Computed values

Task: estimate the HSE06 hybrid DFT result for Li substituting for Mo in scheelite-type BaMoO4 (I41/a) (1 in 8) (remark: doubtful).
Answer: theoretical widest gap near the Fermi level 2.165 eV
As measured, undoped BaMoO4 (I41/a) has a band gap of 4.43 eV (Urbach fit of absorption edge).